Computed values

Q: What does N12 give for Mn2Zn3Zr [P4/mmm] (-2% biaxial strain parallel to (001))?
A: The density of states within about 0.4 eV of the Fermi level is 0.787 states/eV per atom and the largest spin moment on one atom is 2.995 μB.

Task: estimate the r2SCAN meta-GGA result for Ag2BaO3SeSi [Cmm2] (-2% biaxial strain parallel to (100)).
Answer: theoretical band gap 0.90 eV

Task: estimate the HSE06+D3(BJ) result for Bi4Te3 [R-3m].
Answer: theoretical band gap 0.00 eV

Task: estimate the DFT (PBEsol) result for Cu5Ge [C2/m] (-1.2% biaxial strain parallel to (100)).
Answer: density of states within about 0.2 eV of the Fermi level 0.296 states/eV per atom, energy relative to the unstrained cell 2.703 meV/atom and mean in-plane stress, positive in tension -3.001 GPa

Q: What does HSE06+D3 give for Br4C6O6Ru2 [C2/m] (+2.4% [100]/[010] shear strain)?
A: The theoretical smallest direct gap is 3.587 eV, the energy relative to the unstrained cell is 0.176 meV/atom and the shear stress is 0.109 GPa.

Q: What does r2SCAN meta-GGA give for ordered In0.6Ga0.4As [I-4m2] (fixed In3Ga2Sb5 cell)?
A: The mean distance to the nearest neighbour is 2.745 Å and the mean distance from the As site to its 4 nearest neighbours is 2.769 Å.

Task: estimate the DFT (PBEsol) result for AgZn5Ga4 [R-3m] (remark: without LO-TO splitting).
Answer: top optical phonon 226 cm⁻¹

Task: estimate the r2SCAN meta-GGA result for VFeCoPd [Pmmm] (remark: doubtful).
Answer: density of states within about 0.2 eV of the Fermi level 0.521 states/eV per atom, mean Fermi velocity 3.322 10⁵ m/s, spin polarisation near the Fermi level -87.48 %, shear modulus (Hill average) 101.0 GPa, Young's modulus (Hill average) 251.0 GPa and largest spin moment on one atom 2.808 μB

Task: estimate the r2SCAN meta-GGA result for Cu3NiPdSc [R3m] ((0001) biaxial strain, ε∥ = +1.5%, ε⊥ = 0).
Answer: density of states within about 0.2 eV of the Fermi level 0.431 states/eV per atom, energy relative to the unstrained cell 6.077 meV/atom and mean in-plane stress, positive in tension 4.921 GPa

Q: What does r2SCAN meta-GGA give for Hg4PbSSe4 [R3m]?
A: The volume is 24.2 Å³ per atom.

Q: What does DFT-LDA give for Al8Ge [I4/mmm]?
A: The bulk modulus is 79 GPa.

Task: estimate the WC result for MoPd4 [I4/m].
Answer: density of states within about 0.2 eV of the Fermi level 0.837 states/eV per atom

Experimentally, unstrained CdS (P63mc) has a band gap of 2.5 eV.
Task: estimate the mBEEF result for wurtzite CdS [P63mc] (+0.5% uniaxial strain along [1-100]).
Answer: theoretical band gap 1.88 eV

Q: What does r2SCAN+rVV10+SOC give for NbSn2S6 [R-3]?
A: The theoretical band gap is 0.00 eV.

Task: estimate the r2SCAN meta-GGA result for ordered Rb0.5K0.5ClF6 [R-3] (remark: doubtful).
Answer: mean electron mass 3.52 electron masses

Task: estimate the HSE06 hybrid DFT result for BePb3SSe3 [Cm].
Answer: elastic Debye temperature 144.8 K

As measured, Ge (P43212) has a = 5.93, c = 6.98 Å (γ-Ge, tetragonal, decompressed from β-Ge) and a density of 5880 kg/m³ (γ, tP12, metastable, decompressed from high pressure).
Task: estimate the r2SCAN meta-GGA result for Ge [P43212].
Answer: lattice constant a 5.948 Å, lattice constant c 7.101 Å, density 5.761 g/cm³ and mean distance to the nearest neighbour 2.485 Å

Task: estimate the DFT (PBEsol) result for LaAg2AlPb [I4mm] (I4mm order with 50% unlike pairs) (remark: doubtful).
Answer: energy relative to the P4/mmm order -20.64 meV/atom

Q: What does DFT (PBEsol) give for AgAu2AsTe4 [I-42m]?
A: The volume is 30.2 Å³ per atom.

Task: estimate the HSE12 result for Cu2Ni5Ti [I4/mmm] (+1.6% biaxial strain parallel to (001)).
Answer: volume 11.3 Å³ per atom

Q: What does r2SCAN+rVV10 give for ordered WVS0.5Te3.5 [P3m1] ((0001) biaxial strain, ε∥ = +2%, ε⊥ = 0)?
A: The density of states within about 0.4 eV of the Fermi level is 0.235 states/eV per atom, the spin polarisation near the Fermi level is 25.72 %, the largest spin moment on one atom is 1.267 μB, the energy relative to the unstrained cell is 8.931 meV/atom and the mean in-plane stress, positive in tension is 2.831 GPa.

Task: estimate the EAM (force field) result for CoNi3TaZr [Cm] (Cm chemical order, 42% hetero-pairs).
Answer: bulk modulus 162 GPa

Q: What does AM05 give for Nb10Ta [C2/m] (at a pressure of 15 GPa)?
A: The density of states within about 0.4 eV of the Fermi level is 1.304 states/eV per atom.

Task: estimate the AM05 result for CPb2Si [R3m] (remark: doubtful: it includes the strain energy of another functional's geometry).
Answer: energy of formation 0.65 eV per atom

Task: estimate the r2SCAN+rVV10 result for C5Sn4W [P3m1].
Answer: reflectance at 589 nm 28.86 %, refractive index at 589 nm 3.091, extinction coefficient at 589 nm 0.801, refractive index at 193 nm 2.259 and extinction coefficient at 193 nm 2.224

Q: What does HSE06+D3 give for AuClS2 [C2221] (-1% uniaxial deformation along [100])?
A: The theoretical smallest direct gap is 1.883 eV, the median energy of the optical transitions is 3.245 eV, the energy relative to the unstrained cell is 0.882 meV/atom and the uniaxial stress, positive in tension is -1.071 GPa.

Task: estimate the AM05 result for ordered NiNbSi1.5Ge0.5 [P4mm].
Answer: density of states within about 0.2 eV of the Fermi level 0.627 states/eV per atom

Task: estimate the DFT (PBEsol) result for CIn2Mo2 [P63/mmc] (-1% biaxial strain parallel to (0001)).
Answer: theoretical band gap 0.00 eV

Task: estimate the DFT (PBEsol) result for ordered Ga0.4Al0.6P0.2As0.8 [Imm2].
Answer: mean electron mass 0.13 electron masses

Q: What does GLLB-SC give for BeS4Zn3 [P-43m]?
A: The mean electron mass is 0.25 electron masses.

Q: What does SCAN give for La2O6SnSr [R-3] (fixed CaLa2SnO6 cell)?
A: The hole mass (harmonic mean over directions) is 1.096 m_e.

Q: What does DFT (PBEsol) give for an atomically thin sheet of AgF (biaxial in-plane strain ε = -2%)?
A: The work function is 7.74 eV.